First-principles data

[r²SCAN] high-temperature clinoenstatite (MgSiO3) in C2/c: Wulff shape elongation = 1.34, flatness of the minimum-surface-energy crystal shape = 1.14, fraction of the Wulff shape covered by the predominant {hkl} family = 56 %, surface energy weighted by Wulff facet area fractions = 1.26 J/m^2, energy of formation for a particle 5 nanometres in size = -2.947 eV per atom, equilibrium morphology sphericity = 0.886
[r²SCAN] SrLaCuS3 in #63: high-frequency dielectric constant ε∞ (r2SCAN) = 5.90
[r²SCAN] Ba2MgAsP in #12: modulus of rigidity (G) = 19 GPa, Young's modulus E = 49 GPa
[r²SCAN] BiCu2O4 in #88: max. atomic moment = 0.55 Bohr magnetons, μ0M = 0.00 T
[r²SCAN] La2Zn7Ga in #115: compression modulus = 77 GPa
[r²SCAN] TcGaSi in #107: density = 8.02 g/cm3, ΔE vs. competing phases = 51 meV atom⁻¹, E_coh = 5.04 eV per atom
[HSE06's gap, shifted by Allen-Heine-Cardona theory (r2SCAN) and a learned potential's expansion (of a structure that only it relaxed)] Ca2Si5N8 in #9: 300 K electronic band gap with lattice vibrations treated in r²SCAN = 4.10 eV
[r²SCAN] Hf3Ni2Si3 in #63: modulus of rigidity (G) = 103 GPa, Young's modulus E = 258 GPa
[RPBE] Zr4TiN5 in I4/m, (001) surface (remark: on (001), next to Zr): DFT-RPBE H2 dissociation barrier starting from the gas-phase molecule = 0.80 eV, RPBE energy of the H2 dissociation transition state relative to the gas-phase molecule and clean surface = 0.80 eV, E_ads(dissociated H2, adjacent fragments, RPBE) = 0.21 eV
[r2SCAN+rVV10, with faces that a learned potential relaxed and DFT didn't] rhombohedral BFO: formation energy of a 5 nm nanoparticle from MLIP-relaxed slabs (no DFT relaxation) = -1.442 eV per atom
[r²SCAN] ZnTi5N6 in #12: ΔHf = -1.61 eV per atom
[r²SCAN] BiTiRuO6 in #149: calculated Eg (direct) = 0.73 eV
[r²SCAN] Sn2Ge2O7 in P-1: magnetic moment per atom = 0.00 μB/atom
[DD-r2SCANH with spin-orbit coupling] wurtzite-stannite copper magnesium tin sulfide: DD-r2SCANH minimum direct gap minus fundamental gap = 0.00 eV
[HSE06] nickel chromite in #109: calculated Eg (direct) = 3.76 eV [lab value: NiCr2O4 (spinel, Fd-3m): optical gap 1.8 eV (ceramic, 298 K, direct-transition plot, UV-Vis absorption)]
[r2SCAN+rVV10] CuAl3As2Se2 in #115: electron effective mass = 0.44 m_e
[HSE06] spiroffite (Mn2Te3O8): volume per atom = 16.0 Å3/atom [lab value: volume 15.67 Å³/atom (diffraction)]
[r2SCAN+rVV10] SrMnSbF in #129: max. atomic moment = 4.09 Bohr magnetons, μ0M = 0.00 T, lowest energy among non-FM spin configurations, referenced to FM = -355 meV per magnetic atom
[a search for surface states (r2SCAN)] TlSbO3 in #148: calculated intrusion of empty surface bands into the bulk gap = 0.04 eV, calculated intrusion of filled surface bands into the bulk gap = 0.00 eV, calculated energy range of the band gap covered by surface states = 0.04 eV
[r²SCAN] Sc2SbSe in #62: calculated electronic band gap = 0.00 eV
[r²SCAN] WC-type ZrSe: Wulff shape elongation = 1, flatness of the minimum-surface-energy crystal shape = 1, fraction of the Wulff shape covered by the predominant {hkl} family = 49 %, surface energy weighted by Wulff facet area fractions = 1.46 J/m^2, energy of formation for a particle 5 nanometres in size = -1.324 eV per atom, equilibrium morphology sphericity = 0.96
[r2SCAN+rVV10] ZnGa2SiP4 in I-42m: ΔHf = -0.45 eV per atom
[r²SCAN] Pr2Ni3Ge5 in Ibam: compression modulus = 113 GPa
[r²SCAN] K4UO5 (01-2) surface in #2: surface energy γ = 0.51 J/m^2
[r2SCAN with spin-orbit coupling] AgCuCdSiTe4 in #82: ΔSO (r2SCAN+SOC) = 0.533 eV, valence-band-edge spin splitting calculated with r²SCAN = 0.000 meV, VBM k-linear spin-splitting strength (r2SCAN+SOC) = 0.21 eV Å, Rashba contribution to the spin texture at the valence band edge (r2SCAN) = 0.00 %, conduction-band-edge spin splitting calculated with r²SCAN = 0.000 meV
[r2SCAN+rVV10] hexaiodobenzene (C6I6): modulus of rigidity (G) = 9 GPa, Young's modulus E = 22 GPa
[r2SCAN+U] Gd2Ni2O5 in Ima2: density = 7.59 g/cm3, ΔE vs. competing phases = 152 meV atom⁻¹
[r²SCAN] garnet-type Li3Nd3W2O12 (remark: 4f moments left out): magnetic moment per atom = 0.00 μB/atom
[r2SCAN+U] Cu16Mg7TiO32 in #5: ΔHf = -1.29 eV per atom
[r²SCAN] VAsO4 in Pbcn: magnetic moment per atom = 0.00 μB/atom
[r2SCAN+U] 2H delafossite cuprous chromite: ΔHf = -1.76 eV per atom [lab value: CuCrO2 (delafossite 3R, R-3m): formation enthalpy -670.8 kJ/mol (powder, 298 K, third-law analysis of literature emf data with measured heat capacity)]
[r2SCANh] Al15C8BiS8 in #5: volume per atom = 15.7 Å3/atom